V$_2$RuCoSi$_2$ (Pmn2$_1$) was studied in DFT (PBE), where its a equals 3.681 Å, its b equals 6.029 Å, its c lattice constant equals 6.999 Å, its D$_{calc}$ equals 6.802 g cm⁻³, its average nearest-neighbor distance equals 2.381 Å and its shortest center-to-vertex distance in the V coordination polyhedron equals 2.534 Å. HfTi$_7$Si$_8$ (Cm) (-2.4% uniaxial strain parallel to [010]) was studied in r2SCAN meta-GGA, where its a equals 10.09 Å, its b equals 7.129 Å, its c lattice constant equals 6.636 Å, its D$_{calc}$ equals 5.137 g cm⁻³, its average nearest-neighbor distance equals 2.467 Å and its shortest center-to-vertex distance in the Si coordination polyhedron equals 2.344 Å. Within DFT (PBE), KCu$_2$VSe$_4$ (Ama2) (under biaxial strain of -2% in the (100) plane) is found to have an a of 7.861 Å, a b of 18.53 Å, a c lattice constant of 5.510 Å, a D$_{calc}$ of 4.411 g cm⁻³, an average nearest-neighbor distance of 2.476 Å and a shortest center-to-vertex distance in the Se coordination polyhedron of 2.297 Å. In experiments on KCu2VSe4 (Ama2), a = 7.58, b = 18.484, c = 5.565 Å (293 K, diffraction, on the paper's own axes). Within DFT (PBEsol), ZnCdGa$_4$O$_8$ (F$\bar{4}$3m) (P = 10 GPa) is found to have an a of 8.362 Å, a D$_{calc}$ of 6.641 g cm⁻³, an average nearest-neighbor distance of 1.970 Å, a shortest center-to-vertex distance in the Zn coordination polyhedron of 1.974 Å, a first-shell Zn bond distance (max.) of 1.974 Å and a ΔV/V of -4.883 %. Within rev-vdW-DF2, MgSn5O6 (P4mm) is found to have an a of 3.865 Å, a c lattice constant of 14.40 Å, a D$_{calc}$ of 5.511 g cm⁻³ and an average nearest-neighbor distance of 2.178 Å. Within DFT (PBE), MgFeO3 (R-3) (+3% biaxial strain in the (0001) plane) is found to have an a of 5.103 Å, a c lattice constant of 13.40 Å, a D$_{calc}$ of 4.225 g cm⁻³, an average nearest-neighbor distance of 1.943 Å, a shortest center-to-vertex distance in the O coordination polyhedron of 1.914 Å and a first-shell O bond distance (max.) of 2.217 Å. Within DFT (PBEsol), Y$_3$Sc$_4$GaN$_8$ (Pmmm) is found to have an a of 3.264 Å, a b of 6.493 Å, a c lattice constant of 9.225 Å, a D$_{calc}$ of 5.336 g cm⁻³, an average nearest-neighbor distance of 2.260 Å and a shortest center-to-vertex distance in the N coordination polyhedron of 2.229 Å. Within DFT (PBE), Ca$_3$PbF$_8$ (Cmmm) (under biaxial strain of -3% in the (001) plane) is found to have an a of 7.733 Å, a b of 10.99 Å, a c lattice constant of 4.100 Å, a D$_{calc}$ of 4.569 g cm⁻³, an average nearest-neighbor distance of 2.351 Å and a shortest center-to-vertex distance in the Pb coordination polyhedron of 2.496 Å. BiP3Se2Te4 (Imm2) was studied in r2SCAN meta-GGA, where its a equals 4.014 Å, its b equals 5.979 Å, its c lattice constant equals 21.62 Å, its D$_{calc}$ equals 6.210 g cm⁻³, its average nearest-neighbor distance equals 2.778 Å and its shortest center-to-vertex distance in the Se coordination polyhedron equals 2.907 Å. Sc$_3$RuIr$_2$P$_3$ (Amm2) (under biaxial strain of -2% in the (010) plane) was studied in DFT (PBEsol), where its a equals 3.719 Å, its b equals 11.16 Å, its c lattice constant equals 6.228 Å, its D$_{calc}$ equals 9.163 g cm⁻³, its average nearest-neighbor distance equals 2.479 Å and its shortest center-to-vertex distance in the P coordination polyhedron equals 2.365 Å. Within PBE+U, Cs$_2$K$_4$Mn$_2$O$_5$ (P4$_2$/mnm) is found to have an a of 7.049 Å and a c lattice constant of 12.14 Å. NaLaSn$_2$O$_6$ (Fm$\bar{3}$m) (P = 7.5 GPa) was studied in r2SCAN meta-GGA, where its a equals 7.951 Å, its D$_{calc}$ equals 6.546 g cm⁻³, its average nearest-neighbor distance equals 2.152 Å, its shortest center-to-vertex distance in the Sn coordination polyhedron equals 1.988 Å, its first-shell Sn bond distance (max.) equals 1.988 Å and its ΔV/V equals -3.818 %. ScLuTi$_2$O$_6$ (P$\bar{3}$m1) (P = 5 GPa) was studied in DFT (PBEsol), where its a equals 3.332 Å, its c lattice constant equals 11.82 Å, its D$_{calc}$ equals 6.012 g cm⁻³, its average nearest-neighbor distance equals 1.994 Å and its average distance from the Ti site to its 5 nearest neighbors equals 1.947 Å. niobium (Nb) (P = 10 GPa) was studied in DFT (PBEsol), where its a equals 3.217 Å, its D$_{calc}$ equals 9.265 g cm⁻³, its average nearest-neighbor distance equals 2.786 Å, its shortest center-to-vertex distance in the Nb coordination polyhedron equals 2.786 Å, its first-shell Nb bond distance (max.) equals 2.786 Å and its ΔV/V equals -4.797 %. Measurements on Nb (Im-3m) at ambient pressure find a = 3.3 Å (293 K, X-ray diffraction). Measurements on Nb (bcc, Im-3m) at ambient pressure find a density of 8.58 g/cm³. Within DFT (PBEsol), ScInSi2O7 (C2) (-2% biaxial strain in the (010) plane) is found to have an a of 6.439 Å, a b of 8.783 Å, a c lattice constant of 4.622 Å, a D$_{calc}$ of 4.270 g cm⁻³, an average nearest-neighbor distance of 1.715 Å and a shortest center-to-vertex distance in the Si coordination polyhedron of 1.610 Å. Within PBE+U, Na$_2$Cr$_3$SbO$_8$ (R$\bar{3}$m) is found to have an a of 6.223 Å and a c lattice constant of 15.31 Å.